Al6InP7 (R3m, No. 160), -1% [11-20] uniaxial strain | DFT (r2SCAN) | me*: 0.34 m_0
γ-molybdenum monocarbide, biaxial ε∥ = -0.75%, (0001) plane | DFT (PBEsol) | N(E) within ~0.2 eV of EF: 0.209 states/eV per atom | average vF: 5.708 10⁵ m/s | strain energy: 2.935 meV/atom | average in-plane stress (σxx + σyy)/2 (tensile > 0): -6.316 GPa
MgCoCl3I (P1) | PET-OMat-S (machine-learned potential) | G_Hill: 3.53 GPa | E_VRH: 8.58 GPa | νH: 0.214 | speed of sound (longitudinal, polycrystalline): 1.949 km s⁻¹ | vt (polycrystal): 1.176 km s⁻¹ | Debye characteristic temperature from elastic data: 119.2 K
L10 FeNi (P4/mmm, No. 123) | DFT (PBEsol) | N(E) within ~0.2 eV of EF: 0.640 states/eV per atom | average vF: 4.601 10⁵ m/s | spin polarization P close to the Fermi level: -26.61 % | maximum local spin moment: 2.552 μ_B | total-energy difference E − E_P42/mmc: -18.28 meV/atom [experimental value: Fe0.5Ni0.5 (alloy, Fm-3m): ordered moment 2.54 μB (single crystal, for Fe, 300 K, disordered, neutron scattering)]
PtPdRh6 (Cmmm, No. 65) | HSE03 | volume per atom: 13.9 Å^3/atom
magnesium telluride (MgTe) (R-3m, No. 166) | DFT (LDA) | directional harmonic mean hole mass ⟨1/mh*⟩⁻¹: 0.408 m_0 | G_Hill: 11.18 GPa | E_VRH: 29.21 GPa | C11: 58.16 GPa | C12: 31.61 GPa
Cu6Ni (C2/m, No. 12), -0.75% [010] uniaxial strain | DFT (PBEsol) | volume per atom: 11.1 Å^3/atom
MnFe2 (Cmcm, No. 63) | DFT (PBEsol) | compression modulus: 318 GPa
ordered TiFeRhGa0.5Al0.5 (P-4m2, No. 115) | BEEF-vdW | E_form: -0.69 eV per atom
Ni9Fe2Cr (P4/mmm, No. 123) | PBEsol+SOC | N(E) within ~0.4 eV of EF: 1.051 states/eV per atom | maximum local spin moment: 2.895 μ_B | largest magnitude of the atomic orbital moment μL: 0.055 μ_B
ε-iron | WC | volume per atom: 9.9 Å^3/atom [experimental value: Fe (Im-3m): volume 11.78 Å³/atom (298 K, diffraction)]
ScGaAl2N4 (P1) | DFT (r2SCAN) | directional harmonic mean hole mass ⟨1/mh*⟩⁻¹: 1.391 m_0 | relative energy vs. the Pm ordering with 46% heteroatomic pairs: -1.771 meV/atom